Computed values

tetragonal SnCuO2 (No. 99)
functional: LDA+U
DOS within ~0.2 eV of E_F: 0.434 states/eV per atom
⟨v_F⟩: 3.338 10⁵ m/s

hexagonal ZnTe (No. 181)
functional: PBE
aggregate shear-wave velocity V_S: 2.062 km s⁻¹
Debye temperature from elastic wave velocities: 228.9 K
experimental value: ZnTe (F-43m): Debye temperature 225 K (from low-temperature elastic constants, on a single crystal)

monoclinic FeOsO4 (No. 12)
functional: PBE+U
largest on-site spin moment: 4.210 μ_B

cubic Sr2SnFeO6 (No. 225)
functional: LAK
DOS within ~0.2 eV of E_F: 0.145 states/eV per atom
spin polarisation of the electronic states near the Fermi level: 99.35 %
largest on-site spin moment: 3.624 μ_B

hexagonal Li6PAs (No. 187), ε_biax = +1.5% in the (10-10) plane
functional: PBEsol
electron effective mass m*: 0.30 m0

tetragonal Al2PSb (No. 123)
functional: r²SCAN
ΔH_f: 0.01 eV per atom

monoclinic PbMnO4 (No. 14)
functional: PBE+U
ΔH_f: -1.37 eV per atom

tetragonal YGa2AlN4 (No. 111)
functional: HSE06@PBE
theoretical bandgap energy: 2.51 eV

rhombohedral Cd2SeTe (No. 160)
functional: r²SCAN
ΔH_f: -0.64 eV per atom

trigonal TiPd2Te4Se2 (No. 156)
functional: MACE-MPA-0 (machine-learned potential)
remark: doubtful: it includes the strain energy of another functional's geometry
ΔH_f: -0.41 eV per atom

CdCr2S4 thiospinel
functional: SevenNet-l3i5 (machine-learned potential)
V/N: 19.7 Å^3/atom
experimental value: volume 19.05 Å³/atom (diffraction)

monoclinic NiZnGe2O6 (No. 15)
functional: PBE+U
total magnetic moment per atom: 0.20 Bohr magnetons per atom

monoclinic W3MoSe4Te4 (No. 8), ε_biax = -0.8% in the (100) plane
functional: HSE06@PBE
theoretical bandgap energy: 1.09 eV

rhombohedral BaSnF6 (No. 148)
functional: r²SCAN
electron effective mass m*: 0.78 m0

hexagonal PtSTe (No. 187)
functional: PBE
Fermi-level density of states: 0.587 states/eV per atom

hexagonal IrRhCu6 (No. 187), under an applied pressure of 12 GPa
functional: r²SCAN
DOS within ~0.2 eV of E_F: 0.787 states/eV per atom

CdZnIn4O8 (F-43m), +1.5% uniaxial strain along [001]
functional: r²SCAN
ρ_calc: 6.739 g/cm³
avg. NN distance r_NN: 2.132 angstrom
shortest Cd–neighbor distance in the first coordination shell: 2.177 angstrom
largest Cd–ligand distance in the first coordination shell: 2.177 angstrom
mean transverse strain ε_trans: -0.564 %

orthorhombic K2CuF4 (No. 69)
functional: PBEsol
remark: not the ground state
V/N: 15.1 Å^3/atom
experimental value: K2CuF4 (I4/mmm): volume 15.64 Å³/atom (diffraction)

Ag (Fm-3m)
functional: PBEsol
a-axis lattice constant: 4.051 angstrom
ρ_calc: 10.78 g/cm³
avg. NN distance r_NN: 2.865 angstrom
minimum distance from Ag to any other atom: 2.865 angstrom
experimental value: a = 4.085 Å, density 10.51 g/cm³ (hammered)

tetragonal InNaO (No. 123), ε_biax = -1.2% in the (001) plane
functional: WC
DOS within ~0.2 eV of E_F: 0.218 states/eV per atom
⟨v_F⟩: 5.658 10⁵ m/s

MgSn7O8 (R3m)
functional: PBEsol
remark: doubtful: the gap is so narrow that the bands may be inverted
electron effective mass m*: 0.55 m0

orthorhombic Ni3Pd3Sn2 (No. 25)
functional: PBEsol
ρ_calc: 10.71 g/cm³
avg. NN distance r_NN: 2.627 angstrom
a-axis lattice constant: 4.415 angstrom
unit cell dimension b: 5.564 angstrom
unit-cell edge length c: 4.626 angstrom
average of the 12 shortest interatomic distances from the Pd site: 2.730 angstrom

marcasite FeS2 (Pnnm), +0.8% uniaxial strain along [001]
functional: PBE
theoretical minimum direct band gap: 1.381 eV

rhombohedral Sc2InGaO6 (No. 146), +1.5% [0001]/[11-20] shear strain
functional: LDA
remark: doubtful
m_h* (harmonic average over directions): 1.874 m0

tetragonal MnFeCo (No. 107), +1% strain applied along the [100] axis
functional: PBEsol
ρ_calc: 8.480 g/cm³
avg. NN distance r_NN: 2.418 angstrom
shortest Co–neighbor distance in the first coordination shell: 2.410 angstrom
largest Co–ligand distance in the first coordination shell: 2.434 angstrom
mean transverse strain ε_trans: -0.391 %

cubic IrCu3N (No. 221)
functional: SevenNet-0 (machine-learned potential)
remark: without LO-TO splitting
maximum zone-center phonon frequency (no LO-TO splitting): 555 cm⁻¹

orthorhombic Ba2PbTiO6 (No. 25)
functional: PBE0
theoretical bandgap energy: 2.11 eV

monoclinic Ti2WMoC4 (No. 12), biaxially strained by +3% in the (001) plane, cell otherwise fixed
functional: r²SCAN
avg. NN distance r_NN: 2.180 angstrom
shortest Ti–neighbor distance in the first coordination shell: 2.173 angstrom
largest Ti–ligand distance in the first coordination shell: 2.230 angstrom

monoclinic TeMoO6 (No. 6)
functional: LDA+U
V/N: 11.5 Å^3/atom

orthorhombic Ta3CN2 (No. 44)
functional: PBEsol
DOS within ~0.4 eV of E_F: 0.232 states/eV per atom
energy relative to the Amm2 ordering: 3.984 meV/atom

tetragonal MnFe2Pt3 (No. 123)
functional: PBE
ρ_calc: 14.54 g/cm³
avg. NN distance r_NN: 2.695 angstrom
a-axis lattice constant: 2.775 angstrom
unit-cell edge length c: 11.15 angstrom
average of the 12 shortest interatomic distances from the Pt site: 2.727 angstrom

orthorhombic Sc9Ni5Ge8 (No. 71)
functional: PBE
V/N: 17.1 Å^3/atom